Calculated properties

r2SCAN meta-GGA predicts that Ag16Cu8PtP7Se32 (space group P1) has a formation enthalpy of -0.15 eV per atom.
Experiment gives Bi2Ge3Te6 (R-3m) a band gap of 0.24 eV (0 K, intrinsic conductivity against temperature). r2SCAN+rVV10 predicts that Bi2Ge3Te6 (space group R3m) has a calculated energy gap of 0.00 eV.
r2SCAN+rVV10 gives tetragonal AgHg2AlSe4 (space group I-42m, no. 121) a shear modulus of 14 GPa and a modulus of elasticity of 39 GPa.
derived from HSE06, and from the study of self-trapping (r2SCAN, with the carrier's self-interaction removed), with any spin-orbit correction predicts that orthorhombic BaZn2O3 (space group Immm, no. 71) has a calculated conduction band minimum relative to the small hole polaron level, with any spin-orbit correction to Eg of 2.13 eV.
r2SCAN meta-GGA predicts that rhombohedral CoSc8Al7F48 (space group R-3, no. 148) has a shear modulus of 37 GPa and a modulus of elasticity of 70 GPa.
HSE06 hybrid DFT gives chalcopyrite AgAlSe2 (space group I-42d) a net magnetic moment μ of 0.00 Bohr magnetons per atom.
r2SCAN+rVV10 gives monoclinic YAl3N4 (space group Cm, no. 8) a formation enthalpy of -1.49 eV per atom.
r2SCAN+rVV10 predicts that BeSiAs2 (space group Pna21) has a calculated energy gap of 1.17 eV.
r2SCAN+rVV10 gives rhombohedral Ra3Y4O9 (space group R-3, no. 148) a bulk modulus B of 113 GPa.
r2SCAN meta-GGA predicts that the (100) surface of Cu2MnSn (space group Fm-3m) has an E_surf of 0.92 J/m2.
r2SCAN meta-GGA predicts that orthorhombic CuMg2GaS4 (space group Pmn2_1, no. 31) has a V/N of 20.6 A^3/atom.
Experimentally, SrF2 (Fm-3m) has a shear modulus of 34.95 GPa (fluorite, 298 K, Hill average of single-crystal constants, ultrasonic pulse) and a Young's modulus of 90 GPa (cubic, 293 K, polycrystal average from single-crystal data). r2SCAN meta-GGA gives cubic strontium fluoride a shear modulus of 36 GPa and a modulus of elasticity of 92 GPa.
a fit to the RPA's screening (on r2SCAN's bands) predicts that rhombohedral HgCd4S5 (space group R3m, no. 160) has a screening parameter of 1.22 Å⁻¹.
r2SCAN meta-GGA predicts that cubic Y12Ni6Ag (space group Im-3, no. 204) has a mass per unit volume of 5.55 g cm⁻³, an energy relative to competing phases of 15 meV atom⁻¹, an E_coh of 4.49 eV per atom and a density of states at the Fermi level of 0.92 per eV per atom.
r2SCAN meta-GGA gives trigonal V6CN2 (space group P-31m, no. 162) a shear modulus of 139 GPa and a modulus of elasticity of 358 GPa.
r2SCAN, against HSE06's band edges gives a magnesium atom occupying an aluminum lattice site (Mg_Al) in AlN (aluminum nitride) an acceptor level position above Ev of 1.00 eV and an ionization energy of the deepest defect level, measured from the nearer band edge of 1.00 eV.